PBEsol gives the potassium silver indium fluoride K2AgInF6 [Fm-3m] a density of 3.989 g/cm³, a mean distance to the nearest neighbour of 2.314 Å, a lattice constant a of 8.840 Å and a mean distance from the K site to its 12 nearest neighbours of 3.128 Å.
LDA gives ordered MgSe0.25Te0.75 [P3m1] ((0001) in-plane biaxial strain of +1.5%) a calculated smallest direct gap of 1.778 eV.
r2SCAN gives the calcium nickel indium oxide Ca2NiIn2O6 [I4/mmm] a magnetic moment of 0.12 μB per atom.
GFN1-xTB (tight binding) gives ordered Ge0.25Si0.75 [P3m1] a volume of 22.6 Å³ per atom.
PBE gives Li6TeO6 [R-3] (+2.4% biaxial strain in the (0001) plane) a mean in-plane stress, positive in tension of 3.085 GPa.
SevenNet-0 (machine-learned potential) gives the niobium nickel silicide NbNiSi [P4_222] a shear modulus (Hill average) of 26.73 GPa, a Young's modulus (Hill average) of 76.60 GPa, a highest zone-centre vibration of the computed cell of 341.1 cm⁻¹, an energy relative to the F-43m order of 229.0 meV/atom, a Poisson's ratio (Hill average) of 0.433 and a longitudinal speed of sound in a polycrystal of 5.945 km/s.
r2SCAN gives the molybdenum iridium silicide MoIrSi [F-43m] a density of states within about 0.2 eV of the Fermi level of 0.718 states/eV per atom and a mean Fermi velocity of 3.925 10⁵ m/s.
MACE-MPA-0 (machine-learned potential) gives the barium strontium tantalum oxide Ba3SrTa2O9 [P6_3/mmc] a volume of 17.1 Å³ per atom. In experiments on it, the volume is 16.34 Å³/atom (diffraction).
PBEsol predicts that ilmenite-type calcium tin oxide (+0.5% [0001] uniaxial strain) has an energy relative to the unstrained cell of 0.092 meV/atom and a uniaxial stress, positive in tension of 0.687 GPa.
PBE gives orthorhombic tridymite (SiO2) [C2221] a longest distance from Si to its first shell of neighbours of 1.624 Å.
SevenNet-0 (machine-learned potential) predicts that the scandium gallium oxide ScGaO3 [Pm-3m] (remark: without LO-TO splitting) has a highest zone-center phonon of 557 cm⁻¹.
PBEsol gives fct PtCo (remark: not the ground state; doubtful: the run may have ended in a false, metastable or unconverged electronic or spin state) a density of states within about 0.4 eV of the Fermi level of 1.553 states/eV per atom and a largest spin moment on one atom of 1.513 μB. Experimentally, PtCo (P4/mmm) has an ordered moment of 1.7 μB (for Co, on a powder).
PW91 gives a sheet of NiO (-1% biaxial strain in its plane) a magnetic moment of 0.55 μB per atom.
PBEsol predicts that the molybdenum gallium boride MoGa2B2 [Imm2] has a density of 6.951 g/cm³, a mean distance to the nearest neighbour of 2.029 Å, a lattice constant a of 3.200 Å, a lattice constant b of 6.934 Å, a lattice constant c of 5.534 Å and a mean distance from the Ga site to its 7 nearest neighbours of 2.420 Å.
PBE gives K2Mg2PSb [P3m1] a lowest optical phonon at the zone centre (negative if imaginary) of 21.82 cm⁻¹.
MACE-MPA-0 (machine-learned potential) gives Mg3ZnO4 [Cmmm] (-2% biaxial strain in the (001) plane) a lowest optical phonon at the zone centre (negative if imaginary) of 149.4 cm⁻¹.
PBE predicts that the potassium tin sulfide K4SnS4 [P-43m] (remark: doubtful) has a hole mass (harmonic mean over directions) of 5.958 m_e.
PBEsol gives the tantalum manganese boride TaMnB4 [R3m] a formation energy of -0.48 eV per atom.
PBEsol predicts that ordered In0.75Al0.25P [R3m] ((0001) in-plane biaxial strain of -1%) (remark: without LO-TO splitting) has a highest zone-center phonon of 432 cm⁻¹.
PBEsol predicts that intermetallic Co3Sn2 [R-3m] ((0001) in-plane biaxial strain of +1.5%) has a strain normal to the (0001) plane of -0.902 %.
SevenNet-l3i5 (machine-learned potential) gives Mg4SnSiO8 [P3m1] a lowest optical phonon at the zone centre (negative if imaginary) of 90.58 cm⁻¹.
PBEsol predicts that ordered Mg0.5Zn0.5O [R3m] ((0001) in-plane biaxial strain of +0.8%) has a static dielectric constant of 7.7.
MACE-MPA-0 (machine-learned potential) predicts that NbP [P63/mmc] has a formation energy of -0.78 eV per atom.
PBE+D3(BJ) predicts that ordered W0.75Mo0.25S2 [P-6m2] (+0.75% [1-100]/[0001] shear strain) has a hole mass (harmonic mean over directions) of 0.674 m_e, an energy relative to the unstrained cell of 0.071 meV/atom and a shear stress of 0.165 GPa.
PBEsol gives ordered InSb0.5As0.5 [P-4m2] a bulk modulus of 49 GPa.
PBEsol predicts that ordered Hf0.25Zr0.75O2 [P-4m2] (-3% [110] uniaxial strain) has a volume of 10.9 Å³ per atom.
MS2 predicts that the copper cobalt nickel phosphide Cu3CoNi2P3 [Amm2] ((010) in-plane biaxial strain of -1%) has a density of states at the Fermi level of 0.512 states/eV per atom.
PBE predicts that GeWS2Te2 [P3m1] (remark: doubtful: it includes the strain energy of another functional's geometry) has a formation energy of -0.10 eV per atom.
PET-OMAD-S (machine-learned potential) gives WGeSi2O8 [P3m1] (remark: without LO-TO splitting) a highest zone-center phonon of 1118 cm⁻¹.
MACE-MPA-0 (machine-learned potential) gives intermetallic VCr2Sn [Ama2] a formation energy of 0.18 eV per atom.
PBE predicts that Co3Ni5B4 [Amm2] (-3% biaxial strain in the (001) plane, other dimensions held) has a mean distance to the nearest neighbour of 2.039 Å and a longest distance from B to its first shell of neighbours of 2.179 Å.
PBE predicts that AgO [P42/mmc] (+0.8% biaxial strain in the (001) plane) has a calculated band gap of 0.00 eV. In the lab, unstrained AgO (P21/c) shows a band gap of 1.0 eV (lower end of a quoted experimental range).